Calculated properties

(10-10)-oriented wurtzite magnesium telluride surface (No. 186), 7.9 Å thin film
functional: HSE06@PBE
E_vac − E_VBM: 6.36 eV

chalcopyrite BeSiAs2, Si_Be^{0}, 32-atom supercell, elemental reference states
functional: PET-OMat-S (machine-learned potential)
E_form: 2.19 eV

1T-CrTe2 (P-3m1), sheet, 1 layer
functional: r²SCAN+rVV10
E_vac − E_F: 5.55 eV

stishovite (silica) (No. 136), (100) facet, 8.4 Å thin film
functional: PBEsol
E_vac − E_VBM: 8.65 eV
lab value: SiO2 (amorphous): ionisation energy = 9.4 eV

Al4Se3S (No. 156), Sn_Al (site 2 of 4), 1/16 substitution
functional: r²SCAN+D3(BJ)-ATM
calculated largest gap near E_F: 1.440 eV
calculated ε(lowest unoccupied) − ε(highest occupied): 0.000 eV

InTeI (P21/c), sheet, 2 layers
functional: PBE+D3(BJ)
average electron effective mass: 2.48 mₑ

Mn2CaGe2 (No. 139)
functional: PBE
mean density of states in a window of roughly ±0.2 eV centred on E_F: 0.525 states/eV per atom
near-E_F spin polarization: -30.74 %
maximum atom-resolved spin moment: 2.345 μB
lab value: ordered moment = 2.7 μB (for Mn, roughly, at 2 K, by neutron diffraction)

BaCu2As2, (101) film, about 8 Å thick (on the ordered crystal's own axes), with Bi for the outermost As
functional: PBEsol
mean nearest-neighbour (NN) spacing: 2.617 Å
geometric thickness (center to center of the outermost atoms): 7.697 Å
separation between a replacement atom and the closest atom in the rest of the thin film: 2.623 Å

LaLuO3 (lanthanum lutetium oxide), film, in (11-20) orientation,, film thickness ~8 Å, plane indexed on the ordered lattice, Y replacing the outermost La atoms
functional: PBE0@PBE
calculated minimum direct band gap: 5.180 eV

2H-PbI2 (P-3m1), sheet, 3 layers
functional: PBE+D3(BJ)
calculated minimum direct band gap: 2.318 eV
lab value: bulk PbI2 (hexagonal, P-3m1): band gap = 2.32 eV (298 K)

(110)-oriented chalcopyrite copper indium diselenide surface (No. 122), 12.2 Å thin film
functional: r²SCAN
electron affinity χ: 4.42 eV
lab value: CuInSe2 (chalcopyrite, I-42d): electron affinity = 4.58 eV (300 K)

AgGaO2 (P3m1)
functional: SevenNet-0 (machine-learned potential)
K_0: 93 GPa
lab value: AgGaO2 (3-layer polytype, R-3m): bulk modulus = 169 GPa (powder, synchrotron XRD to 9.7 GPa)

(11-20)-oriented Fe3Mn surface (No. 187), 4.9 Å thin film
functional: PW91
remark: doubtful: the cells may differ in a second way, such as a distortion that only some of them made, so their differences needn't come from the stated change
mean density of states in a window of roughly ±0.2 eV centred on E_F: 1.905 states/eV per atom

Sb2Te3 (antimony telluride) (No. 62), nanosheet, layer count 3
functional: LDA
electron affinity χ: 4.28 eV

(100)-oriented AlIn2Sb3 surface (No. 119), 4.5 Å thin film
functional: r²SCAN
surface energy γ: 0.43 J/m^2

In3Se2S (No. 8), nanosheet, layer count 2
functional: PET-OMat-S+D3(BJ) (machine-learned potential)
cleavage energy: 0.32 J/m^2

(10-10)-oriented ZrHfC2 surface (No. 166), 4.7 Å thin film
functional: PBEsol
mean nearest-neighbour (NN) spacing: 2.149 Å
geometric slab thickness excluding atomic radii: 3.491 Å
separation of the closest pair of atoms: 2.127 Å

Ti2CdZnO6 (No. 146), Zn_Cd^{0}, 40-atom supercell, elemental reference states
functional: r²SCAN+D3(BJ)-ATM
remark: doubtful: it includes the strain energy of another functional's geometry
E_form: -0.35 eV

rock-salt ZrN (Fm-3m), (001) surface, 11.4 Å film
functional: r²SCAN+rVV10
mean density of states in a window of roughly ±0.2 eV centred on E_F: 0.340 states/eV per atom

PtFeGeSi (No. 4)
functional: PBE
remark: doubtful; without LO-TO splitting
highest-frequency Γ mode without LO–TO splitting: 419 1/cm

InScN2 (No. 166), Va_Sc^{0}, 28-atom host supercell
functional: revPBE
remark: doubtful: the moment doesn't fit the electron count, so bands are partly filled on this k-mesh
total magnetization of the cell: 0.672 μB
maximum atom-resolved spin moment: 0.060 μB

(110)-oriented zinc-blende gallium nitride surface, 6.4 Å thin film
functional: HSE06@PBE
calculated minimum direct band gap: 2.738 eV
lab value: bulk GaN (zinc-blende, F-43m): band gap = 3.27 eV (approximate value)

Zn2MgO3 (No. 146)
functional: PBEsol
calculated energy band gap: 1.43 eV
lab value: Zn2MgO3 (alloy, P63mc): band gap = 3.99 eV (film, optical transmission)

ZrHf2Se6 (No. 162), nanosheet, 1 monolayer
functional: PBE+D3(BJ)
mean nearest-neighbour (NN) spacing: 2.677 Å
geometric thickness (center to center of the outermost atoms): 3.176 Å
cell length a: 6.478 Å

SnGeSe2 (No. 26)
functional: LDA
volume: 23.7 Å3/atom

NaO3Br (P213), (001) surface, 13.3 Å film
functional: LDA
electron affinity χ: 2.65 eV

cubic strontium titanate, La_Sr, 1/8 substitution
functional: vdW-DF-cx
remark: doubtful: it includes the strain energy of another functional's geometry
substitutional energy: -0.84 eV

ZrSeTe (No. 156)
functional: WC
calculated energy band gap: 0.00 eV

D0a Ni3Ta
functional: PBE
calculated energy band gap: 0.00 eV

Al3Hf8Ge (No. 89)
functional: PBEsol
heat of formation: -0.38 eV atom⁻¹

Au4Mn (No. 87)
functional: SevenNet-0 (machine-learned potential)
remark: doubtful: it relaxed to a cell whose proportions differ from the given one's by over 8%
volume: 17.3 Å3/atom

GaCuSeS (No. 123)
functional: PBE
remark: doubtful: it includes the strain energy of another functional's geometry
E_mix (ref. CuGaSe2 and CuGaS2, both P4/mmm): 2.346 meV atom⁻¹